Simulation summary

In experiments on Zr2Si (I4/mcm), the volume is 19.39 Å³/atom (diffraction). With HISS, we obtain for Zr2Si (dizirconium silicide) (I4/mcm, no. 140) an atomic volume of 19 Å3/atom.
With WC, we obtain for MoCdInF6 (P312) an atomic volume of 18 Å3/atom.